DFT results

Formula	Space group	System	Functional	Remark	Result	experiment
tetragonal CuO2Sc	P4/mmm	-	DFT-PBE	-	volume 10.7 Å³/atom	CuO2Sc (P63/mmc): volume = 12.74 Å³/atom (290 K, diffraction)
trigonal GeSi3	P3m1	-	PET-MAD-S 1.6 (machine-learned potential)	-	bulk modulus 84 GPa	-
ZnCo2Ge	Fm-3m	on the lattice of FeCo2Ge	RPBE	doubtful	spin polarisation near the Fermi level 44.48 %	-
monoclinic Fe3Ni8Pt	C2/m	-	MACE-MPA-0 (machine-learned potential)	-	shear modulus (Hill average) 101.2 GPa; Young's modulus (Hill average) 262.7 GPa	-